DFT results

[DFT-PBEsol] Nb4GaC2P in P-6m2, neutral P vacancy, 32-atom cell: density of states within about 0.4 eV of the Fermi energy = 0.412 states/eV per atom
[DFT (LDA)] Ba3RuCu2O9 in P-3m1, neutral hydrogen in an interstitial position, cell size N_atoms = 30: density of states within about 0.4 eV of the Fermi energy = 0.539 states/eV per atom, spin polarization near the Fermi level = 19.02 %, net spin magnetisation per cell = 2.655 μ_B, maximum atom-resolved spin moment = 0.748 μ_B
[PET-OMat-S (machine-learned potential)] Mg2Zn3SSe4 in Cm: cell volume per atom = 24.2 Å3/atom
[PET-OMat-S (machine-learned potential)] LaNi2Ga5 in Immm: incompressibility = 86 GPa
[BEEF-vdW] TiCu2Al in Fm-3m, gallium substituting for aluminum, 1 out of 8: density of states within about 0.4 eV of the Fermi energy = 0.509 states/eV per atom
[DFT (LDA)] CsCl-type CoGa, mercury substituting for gallium, 1 out of 16: density of states within about 0.4 eV of the Fermi energy = 0.630 states/eV per atom
[DFT (LDA)] B2 CoFe, copper substituting for iron, 1 out of 16: density of states within about 0.4 eV of the Fermi energy = 0.945 states/eV per atom, spin polarization near the Fermi level = -63.71 %, net spin magnetisation per cell = 66.71 μ_B, maximum atom-resolved spin moment = 2.638 μ_B
[N12] PtPdGe4 in R-3m, silver substituting for platinum, 1 out of 4: ΔE_sub = 1.97 eV
[DFT-r2SCAN] Cr2AlC MAX phase in P63/mmc, Pd substituting for Cr, 1 in 16 (remark: doubtful): unit cell dimension a = 2.858 Å, c = 12.85 Å, mean dopant–neighbour distance over the 3 closest atoms = 2.279 Å, change in cell volume per atom = 4.291 %
[WC] AuGaSe2 in I-42m, (101) facet, d_slab = 5.1 Å: conduction band minimum below the vacuum level = 3.94 eV
[DFT-PBEsol] VPt3, (001) film, approximately 9 Å in thickness, {0001}-oriented in the parent hexagonal frame, nickel in place of the outermost platinum: WF = 4.77 eV
[DFT-r2SCAN] RuO2 in P42/mnm, (100) facet, d_slab = 8.9 Å (remark: doubtful: it includes the strain energy of another functional's geometry): surface energy per unit area = 1.71 J m-2
[DFT-r2SCAN] Ca3GaO in Pm-3m: density of states within about 0.4 eV of the Fermi energy = 0.530 states/eV per atom
[r2SCAN+SOC] RaF2 in Fm-3m, (110) facet, d_slab = 9.0 Å: conduction band minimum below the vacuum level = 0.59 eV
[PBEsol+DMFT] Zr6PdIn in Pm-3: maximum long-time d-shell magnetic moment in the paramagnetic phase = 0.019 μ_B, maximum equal-time d-shell moment = 0.830 μ_B
[WC] Mg3Zn3S5Se in P1 (remark: doubtful: it includes the strain energy of another functional's geometry): enthalpy of mixing ΔH_mix from the R3 end members Zn6S5Se and Mg6S5Se = 9.604 meV/atom
[DFT-PBEsol] NiAu4Cu5 in P4/mmm, (110) surface, 8.2 Å film: surface energy per unit area = 1.57 J m-2
[MACE-MPA-0 (machine-learned potential)] CoAgCu in C2/m, (001) surface, 13.5 Å film: surface energy per unit area = 0.87 J m-2
[DFT-r2SCAN] WMoSn in I4/mmm: unit cell dimension a = 3.196 Å, c = 21.94 Å
[DFT-r2SCAN] SrZnGa in Imm2, (010) surface, 11.3 Å film: WF = 3.81 eV
[DFT-r2SCAN] Cd3Zn2TeSe4 in Cm: arithmetic mean of the Voigt and Reuss shear moduli = 19.12 GPa, polycrystalline Young's modulus (Hill) = 51.20 GPa, enthalpy of mixing ΔH_mix from the Cm end members Cd3Zn2Se5 and Cd3Zn2Te5 = 12.07 meV/atom, polycrystalline Poisson's ratio ν (Hill average) = 0.339, polycrystalline longitudinal elastic wave velocity vl = 3.762 km s⁻¹, polycrystalline shear wave velocity = 1.857 km s⁻¹
[r2SCANh] chalcopyrite CdSiAs2, mercury substituting for cadmium, 1 out of 10: calculated widest band gap in the vicinity of the Fermi level = 1.448 eV, calculated energy of the lowest unoccupied state relative to the highest occupied state = 1.448 eV [experiment: undoped CdSiAs2 (I-42d): band gap 1.6 eV]
[SOGGA] Zr2Co2Li in Immm: calculated energy band gap = 0.00 eV
[DFT-HSE06] PdRh2Se4 in Fd-3m: formation energy from the elements = -0.57 eV atom⁻¹